Computed values

delafossite PdCoO2 (pressure: 12 GPa) was studied in GGA-PBE, where its average volume per atom equals 10.0 Å^3/atom.
Within PET-OMat-S (machine-learned potential), NbWSe5 in Pmn21 (pressure: 2.5 GPa) is found to have an average volume per atom of 29.7 Å^3/atom.
SnZn2S3 in P3m1 was studied in GGA-PBEsol, where its theoretical density equals 4.208 g/cc, its average nearest-neighbor distance equals 2.380 Å, its lattice parameter a equals 3.812 Å, its lattice parameter c equals 10.84 Å and its average nearest-neighbor distance at the 4-coordinate Sn site equals 2.791 Å.
nickel was studied in GGA-PBEsol (remark: doubtful), where its compression modulus equals 225 GPa. In experiments on Ni (Fm-3m), the bulk modulus is 187.6 GPa (0 K).